Calculated properties

At the DFT (PBEsol) level, tetragonal barium titanate in P4mm shows an a of 3.967 angstrom, a unit-cell edge length c of 4.070 angstrom, a calculated density of 6.045 g/cm3, a mean nearest-neighbour distance of 2.089 angstrom and a mean separation ⟨d⟩ between barium and its 8 closest neighbors of 2.798 angstrom. In experiments on it, a = 3.99 Å (tetragonal perovskite, 300 K, single-grain synchrotron X-ray diffraction) and the density is 6.02 g/cm³ (300 K).

At the DFT (PBEsol) level, the zirconium vanadium carbide ZrVC2 in R-3m shows an a of 3.113 angstrom, a unit-cell edge length c of 15.21 angstrom, a calculated density of 6.488 g/cm3, a mean nearest-neighbour distance of 2.162 angstrom and a minimum interatomic distance of 2.122 angstrom.

At the r2SCAN meta-GGA level, a S-on-N substitution in HfNbCN in R3m (1 in 7) shows an a of 3.217 angstrom, a unit-cell edge length c of 15.91 angstrom, an average distance from the impurity site to the 6 nearest atoms of 2.473 angstrom and a relative change in volume per atom of 3.568 %.

According to DFT (PBEsol), the iron nickel boride FeNiB2 in Pmn21 has an a of 3.069 angstrom, a b lattice parameter of 5.094 angstrom, a unit-cell edge length c of 3.926 angstrom, a calculated density of 7.366 g/cm3, a mean nearest-neighbour distance of 1.956 angstrom and a minimum interatomic distance of 1.851 angstrom.

According to r2SCAN meta-GGA, SiGe2 in P3m1 has an a of 3.952 angstrom and a unit-cell edge length c of 19.36 angstrom.

At the DFT (PBEsol) level, the indium aluminum phosphide InAl4P5 in R3m shows an a of 3.924 angstrom, a unit-cell edge length c of 48.11 angstrom, a calculated density of 2.932 g/cm3, a mean nearest-neighbour distance of 2.379 angstrom and a minimum interatomic distance of 2.351 angstrom.

According to DFT (PBEsol), SrTiGeO5 in P21/c has an a of 6.789 angstrom, a b lattice parameter of 9.048 angstrom, a unit-cell edge length c of 7.223 angstrom and a β angle of the conventional unit cell of 113.6 deg. Experimentally, it has a = 6.785 Å (298 K, powder X-ray diffraction, on the paper's own axes).

At the DFT (PBE) level, Si substituting for Al (6-fold site) in δ-Al3Ni2 in P-3m1 (1 in 18) shows an a of 4.015 angstrom, a unit-cell edge length c of 4.933 angstrom, an average distance from the impurity site to the 6 nearest atoms of 2.372 angstrom and a relative change in volume per atom of -0.738 %.